Calculated properties

compound & symmetry & case & functional & remark & static permittivity & measured \\
\hline
α-cristobalite GeO2 & P41212 & +3% biaxial strain in the (110) plane & r2SCAN & - & 5 & unstrained GeO2 (phase not stated): static permittivity 7.44 (in the basal plane, 298 K, infrared) \\
wurtzite ZnS & P6$_{3}$mc, hexagonal & applied [0001]–[1$\bar{1}$00] shear of +0.75% & PBEsol & - & 9 & unstrained ZnS (F-43m): static permittivity 8.9 (300 K, oscillator fit to infrared reflectivity) \\
Mg6SSe5 & C2/m & - & PBEsol & - & 17 & - \\
Ca$_{2}$Nb$_{2}$O$_{7}$ & C2/m, monoclinic & - & r2SCAN & - & 11 & Ca2Nb2O7 (P21): static permittivity 45 (298 K, approximate, at 50 MHz) \\
In$_{4}$SnO$_{8}$ & C2/m, monoclinic & - & r2SCAN & - & 10 & - \\
CsK2P & Fm-3m & on the lattice of RbK2P & r2SCAN & - & 16 & - \\
AlN & F$\bar{4}$3m, cubic & uniaxial strain ε = -2% along [110] & PBEsol & - & 8 & AlN (F-43m): static permittivity 8.07 (film, from the ellipsometric dielectric function) \\
LiCuAl$_{2}$S$_{4}$ & I$\bar{4}$, tetragonal & - & LDA & - & 8 & - \\
Cs$_{2}$La$_{2}$SSe$_{3}$ & P3m1, trigonal & biaxial ε$_{∥}$ = +0.75%, (0001) plane & r2SCAN & - & 12 & - \\
MgGaTlSe$_{2}$Te$_{2}$ & C2, monoclinic & - & r2SCAN & doubtful & 14 & - \\
SrSiTeO6 & P-6c2 & on the lattice of BaSiTeO6 & r2SCAN+D3(BJ)-ATM & - & 10 & - \\
hafnon (HfSiO$_{4}$) & - & - & r2SCAN+D3(BJ) & - & 11 & static permittivity 9.71 (powder, LCR meter at 1 MHz) \\
BeZn$_{3}$S$_{4}$ & P$\bar{4}$3m, cubic & uniaxial strain ε = -0.8% along [001] & LDA & - & 8 & - \\
Cs2MgH4 & I4/mmm & -2.4% biaxial strain in the (100) plane & r2SCAN & - & 10 & - \\
AgZn$_{3}$InS$_{5}$ & P1, triclinic & external pressure of 1 GPa & PBEsol & doubtful & 9 & - \\
KMgSbCl$_{6}$ & P312, trigonal & - & r2SCAN & - & 9 & - \\